| Compound | Space group | Case | Theory | Remark | Result | lab value |
|---|---|---|---|---|---|---|
| AgAl intermetallic | P6₃/mmc | - | DFT-PBE | - | cell volume per atom 17 A^3/atom | AgAl (R-3m): volume 17.18 Å³/atom (diffraction) |
| K₂NiF₆ (potassium nickel fluoride) | Fm3̄m | - | DFT-PBEsol | - | cell volume per atom 15 A^3/atom | - |
| Ti2CdPb | Pmmm | +0.75% biaxial strain in the (001) plane | r2SCAN+rVV10 | - | cell volume per atom 19 A^3/atom | - |
| NbMo intermetallic | Cmmm | +1.5% biaxial strain in the (100) plane | PET-OMat-S (machine-learned potential) | - | cell volume per atom 17 A^3/atom | - |
| GeSiO4 | F-43m | - | DFT-PBEsol | - | computed direct gap Eg,dir 3.979 eV | - |
| TiTa intermetallic | Cmmm | -1.2% uniaxial strain along [100] | CHGNet 0.3.0 (machine-learned potential) | - | ΔE vs. the undeformed cell 0.274 meV atom⁻¹; stress along the uniaxial loading direction (positive for tension) -0.436 GPa | - |
| Mn2NH | R-3m | - | DFT-r2SCAN | doubtful | cell volume per atom 8 A^3/atom | - |
| GaAlSbBi | P3m1 | +1.5% biaxial strain in the (0001) plane | PW91 | - | cell volume per atom 33 A^3/atom | - |
| gamma-InSe | - | +1% biaxial strain in the (0001) plane | r2SCAN+rVV10 | - | lowest optical phonon frequency at Γ (imaginary shown as negative) 40.51 cm⁻¹ | - |
| NiIn2S4 | Fd-3m | - | DFT-r2SCAN | doubtful | cell volume per atom 21 A^3/atom | - |
| La₂ZnTi₃O₁₀ (lanthanum zinc titanium oxide) | I4̄m2 | +0.5% biaxial strain in the (001) plane | SevenNet-l3i5 (machine-learned potential) | - | ΔE vs. the undeformed cell 0.422 meV atom⁻¹; average in-plane normal stress (+ tensile, − compressive) 1.065 GPa | - |
| Hf₃ZrSe₈ (hafnium zirconium selenide) | - | 2D sheet | DFT-r2SCAN | - | orientationally averaged effective hole mass (harmonic average) 0.200 mₑ | - |
| LiInO2 | I41/amd | -2.4% biaxial strain in the (001) plane | DFT-PBEsol | without LO-TO splitting | ω_max(Γ) 612 cm⁻¹ | - |
| full-Heusler Co₂FeGe | - | at 7.5 GPa | DFT-PBE | - | magnetization M 1.4 μB/atom | Co2FeGe (Fm-3m) at ambient pressure: saturation moment per atom 1.42 μB (polycrystal, saturation magnetisation at 5 K) |
| NbMo3S8 | Pmm2 | +4.5% uniaxial strain along [001], other dimensions held | PBE+D3(BJ) | - | D(E) averaged from about 0.4 eV below to about 0.4 eV above EF 0.234 states/eV per atom; ΔE vs. the undeformed cell 21.45 meV atom⁻¹; stress along the uniaxial loading direction (positive for tension) 8.658 GPa | - |
| LuLaRu₆Si₄ (lutetium lanthanum ruthenium silicide) | P6/mmm | - | DFT-r2SCAN | - | a 5.574 angstrom; unit-cell parameter c 7.227 angstrom; mass density 8.819 g/cm^3; average nearest-neighbor distance 2.543 angstrom; smallest first-neighbour distance of lutetium 3.218 angstrom; largest Lu–ligand distance in the first coordination shell 3.613 angstrom | - |